Calculated properties

With DFT-PBEsol, we obtain for Zr₂CoPt [Pmc2₁, No. 26] an elastic Debye temperature of 262.5 K. Calculations on a neutral Ir vacancy defect (next to 10 Ir and 2 V) in VIr₇ [Fm3̄m, No. 225] (32-atom cell, Ir-rich growth conditions) with hybrid DFT (HSE06) (remark: doubtful: it includes the strain energy of another functional's geometry) yield a formation energy of 2.89 eV. Calculations on a LaRuCoB₂(100) slab [I4̄m2, No. 119] (d_slab = 9.4 Å) with HISS+SOC yield a density of states within about 0.2 eV of the Fermi level of 0.238 states/eV per atom. Calculations on Hf2TaSnS8 [P3m1] with DFT (r2SCAN) yield a density of states within about 0.4 eV of the Fermi level of 0.191 states/eV per atom. With DFT (r2SCAN), we obtain for a Ta₂W₃Si₁₀(001) slab [C2/m, No. 12] (d_slab = 10.2 Å) a mean distance to the nearest neighbour of 2.599 Å, a distance between the film's outermost nuclei of 8.075 Å and a shortest distance between two atoms of 2.585 Å. Calculations on a CsScS₂(112̄0) slab [R3m, No. 160] (d_slab = 13.4 Å) with HISS yield a computed smallest direct gap of 3.362 eV. Calculations on a Zr substitutional on Ti (site 3 of 3) in HfTi₃Al₂C₂ [P3m1, No. 156] (1 in every 12 substituted) with r2SCAN+SOC yield a density of states within about 0.4 eV of the Fermi level of 0.352 states/eV per atom. Calculations on a Zn substitutional on Pd (4-fold site) in YPd₃Al₂ [P6₃/mmc, No. 194] (1 in every 24 substituted) with HSE12 yield a density of states within about 0.4 eV of the Fermi level of 0.326 states/eV per atom. With N12, we obtain for K₂RuF₂Cl₄ [C2/m, No. 12] a largest spin moment on one atom of 1.486 μB. With hybrid DFT (HSE06), we obtain for Ti₅Pt₃ [P4̄m2, No. 115] a density of states within about 0.4 eV of the Fermi level of 0.493 states/eV per atom. With hybrid DFT (HSE06), we obtain for Yb₂ZnS₂Te₂O₁₄ [P1̄, No. 2] (remark: doubtful; 4f levels left out) a computed widest gap near the Fermi level of 5.918 eV. Calculations on an Y₃RuIn₃Ge₂(101̄0) slab [P6̄2m, No. 189] (d_slab = 18.8 Å) with DFT (r2SCAN) yield a mean distance to the nearest neighbour of 2.843 Å, a distance between the film's outermost nuclei of 17.40 Å and a shortest distance between two atoms of 2.771 Å. Calculations on Ti₂WSi₂ [P4/mbm, No. 127] with PET-OMAD-S (machine-learned potential) yield a volume of 14.4 Å³ per atom. With DFT (r2SCAN), we obtain for β-MoB [Cmcm, No. 63] a lattice constant a of 3.146 Å, a lattice constant b of 8.495 Å and a lattice constant c of 3.083 Å. In experiments on it, a = 3.142, b = 8.496, c = 3.072 Å (on the paper's own axes). With hybrid DFT (HSE06), we obtain for SiP [Pnnm, No. 58] a lattice constant a of 5.852 Å, a lattice constant b of 7.869 Å, a lattice constant c of 3.540 Å, a density of 2.406 g/cm³, a mean distance to the nearest neighbour of 2.233 Å and a mean distance from P to its 3 nearest neighbours of 2.239 Å. As measured, SiP (Cmc21) has a density of 2.4 g/cm³ (powder). With DFT (LDA), we obtain for 21R-SiC [R3m, No. 160] (remark: doubtful: it includes the strain energy of another functional's geometry) a formation energy of -0.25 eV per atom. When SiC (β, cubic, F-43m) is measured, the formation enthalpy is -0.338 eV/atom (298 K). With DFT-PBEsol, we obtain for the (001) surface of ZrNb2Mo2 [Cmcm] (9.3 Å film) a density of states within about 0.2 eV of the Fermi level of 1.149 states/eV per atom. With hybrid DFT (HSE06), we obtain for a neutral Ti vacancy defect (next to 10 Al and 2 Ti) in Ti₄NiAl₇ [Immm, No. 71] (relative to the pure elements, supercell of 36 atoms) (remark: doubtful: it includes the strain energy of another functional's geometry) a formation energy of 2.71 eV. With DFT-PBEsol, we obtain for a neutral P self-interstitial in tetragonal GeP (periodic cell with 32 atoms) a density of states within about 0.4 eV of the Fermi level of 0.269 states/eV per atom. With r2SCAN+rVV10, we obtain for a Pb substitutional on Al (13-fold site) in beta-Mn₃Al₉Si (1 in every 18 substituted) (remark: doubtful: the moment doesn't fit the electron count, so bands are partly filled on this k-mesh) a computed gap between filled and empty levels of 0.000 eV. Calculations on the (11-20) surface of Hg2Zn2SeTe3 [P3m1] (8.7 Å film) with DFT (r2SCAN) yield a surface energy of 0.17 J/m². Calculations on a Pt substitutional on W in WGe₂ [I4/mmm, No. 139] (1 in every 9 substituted) with DFT (r2SCAN) yield a substitution energy of 0.97 eV. Calculations on a K₂HgCl₄(010) slab [C2/m, No. 12] (d_slab = 6.2 Å) with TASK yield an ionization potential of 5.78 eV. With r2SCAN+rVV10, we obtain for a neutral Se-on-S antisite defect (next to 2 Mo and 1 W) in WMo₃S₂Se₆ [Pm, No. 6] (periodic cell with 24 atoms) a mean outward shift of the defect site's first shell of neighbours of 0.024 Å and a largest shift of a host atom of 0.026 Å. With DFT-PBEsol, we obtain for H substituting for O (3-fold site) in NaNiAsO4 [R-3] (1 in 24) a net spin moment of the cell of 11 μB and a largest spin moment on one atom of 1.566 μB. Calculations on the (010) surface of SrCF [C2/m] (8.1 Å film) with hybrid DFT (HSE06) yield a computed smallest direct gap of 4.587 eV. Calculations on the (001) surface of Li2O [P42/mnm] (13.8 Å film) with rev-vdW-DF2 yield an ionization potential of 5.13 eV. With optB86b-vdW, we obtain for a BaPd₂Sb₂(100) slab [P4/nmm, No. 129] (d_slab = 9.4 Å) a work function of 3.91 eV. With SOGGA, we obtain for a neutral Cu-on-In antisite (4-fold site) in Cu3In7 [Im-3m] (40-atom cell, Cu-rich) (remark: doubtful: it includes the strain energy of another functional's geometry) a formation energy of 0.87 eV. With DFT (LDA), we obtain for a neutral Zn-on-In antisite defect in ZrRhZnIn [F4̄3m, No. 216] (relative to the pure elements, supercell of 32 atoms) a formation energy of 0.37 eV. Calculations on ScSbTe [Pnma, No. 62] with DFT-PBEsol (remark: without LO-TO splitting) yield a highest zone-center phonon frequency of 239 cm⁻¹. With hybrid DFT (HSE06), we obtain for a BiGaSe₃(001) slab [P2₁/m, No. 11] (d_slab = 20.0 Å) an ionization potential of 4.78 eV.